samarium chromite (SmCrO3) (space group Pnma, no. 62) | HSE06 (remark: 4f levels left out) | theoretical band gap: 4.41 eV
CaTa2O6 (space group Pnma) | HSE06+D3 | static dielectric constant: 34.9 [lab value: CaTa2O6 (phase not stated): static permittivity 21.2 (microwave dielectric ceramic)]
antifluorite magnesium stannide (space group Fm-3m, no. 225) | r2SCAN | elastic constant C33: 89.4 GPa | elastic constant C44: 40.3 GPa | elastic constant C66: 40.3 GPa [lab value: C44 36.6 GPa (300 K)]
LFP (LiFePO4) (space group Pnma, no. 62) | PBE | formation energy: -1.93 eV/atom [lab value: formation enthalpy -1616 kJ/mol, or -2.393 eV/atom (high-temperature drop calorimetry)]
BaGd2ZnO5 (space group Pnma, no. 62), geometry: r2SCAN | HSE06 (remark: on the structure from r²SCAN, of the electrons alone, at long wavelengths) | refractive index: 2.03 | birefringence: 0.0220
α-cesium lead chloride | PBE | lattice constant a: 5.736 Å [lab value: a = 5.605 Å (perovskite, high-temperature form, above 47 C)]
CASN (CaAlSiN3) (space group Cc, no. 9), geometry: r2SCAN | HSE06 | theoretical least direct gap: 4.76 eV [lab value: CaAlSiN3 (orthorhombic, Cmc21): band gap 4.91 eV]
CuAl2-type diiron boride | B3LYP | spin moment of Fe: 2.66 μB [lab value: ordered moment 1.9 μB (tetragonal CuAl2-type, for Fe)]
AlTi4N3 MAX phase | optB86b-vdW (remark: without LO-TO splitting) | highest zone-center phonon: 613 cm-1 [lab value: highest zone-centre phonon 592 cm⁻¹ (300 K, Raman scattering)]
Heusler Ni2TaAl | r2SCAN | lattice constant a: 5.943 Å [lab value: a = 5.96 Å]
pyrochlore yttrium dititanate, geometry: r2SCAN | DD-r²SCANH with spin-orbit coupling | theoretical band gap: 4.96 eV
Tl6SI4 (space group P4/mnc) | BEEF-vdW | volume: 43.9 Å³/atom [lab value: volume 36.69 Å³/atom (293 K, diffraction)]
NaLiHSiB3O8 (space group P21/c) | PBE | formation energy: -2.34 eV/atom
YSAG (yttrium scandium aluminum garnet) | HSEsol | theoretical least direct gap: 6.13 eV [lab value: band gap 6.0 eV (garnet, 298 K)]
LiCrGe2O6 pyroxene | revPBE+D3 | bulk modulus: 105 GPa
zinc-blende gallium phosphide | B3LYP | TO phonon at Γ: 349 cm⁻¹ [lab value: zone-centre TO phonon 366 cm⁻¹ (300 K, Raman)]
CaF2-type cobalt disilicide | vdW-DF3-opt2 | formation energy: -0.47 eV/atom [lab value: formation enthalpy -98.7 kJ/mol (powder, 298 K, Knudsen effusion mass spectrometry)]
zinc-blende ZnS (space group F-43m) | r2SCAN | highest phonon at Γ with LO-TO splitting: 342 cm⁻¹ | LO phonon at Γ: 342 cm⁻¹ [lab value: zone-centre LO phonon 349 cm⁻¹ (cubic)]
lithium nitrate (LiNO3) (space group R-3c, no. 167) | SCAN | theoretical least direct gap: 4.00 eV
rock-salt TiN (space group Fm-3m) | HSE06+D3 (remark: the same as its TO mode, since it is a metal in this method) | LO phonon at Γ: 588 cm⁻¹
tungsten tetrachloride (WCl4) (space group C2/m, no. 12) | B3LYP | lattice constant a: 18.130 Å | lattice constant b: 6.558 Å | lattice constant c: 11.978 Å | cell angle β: 131.51 degrees [lab value: a = 11.782, b = 6.475, c = 8.062 Å (single crystal, single-crystal X-ray diffraction, on the paper's own axes)]
BeAlSiO4(OH) (space group P21/c) | r²SCAN+D4 | isotropic shear modulus: 102 GPa | isotropic Young's modulus: 252 GPa | isotropic Poisson's ratio: 0.237 | elastic constant C11: 301 GPa | elastic constant C12: 87.8 GPa | elastic constant C13: 106 GPa
cadmium stannate (Cd2SnO4) (space group Pbam, no. 55) | optB88-vdW | lattice constant a: 5.630 Å | lattice constant b: 10.027 Å | lattice constant c: 3.228 Å [lab value: a = 5.546, b = 9.888, c = 3.193 Å (diffraction, on the paper's own axes)]
rock-salt sodium chloride (space group Fm-3m, no. 225) | vdW-DF3-opt2 | volume: 21.9 Å³/atom [lab value: volume 22.42 Å³/atom (295 K, diffraction)]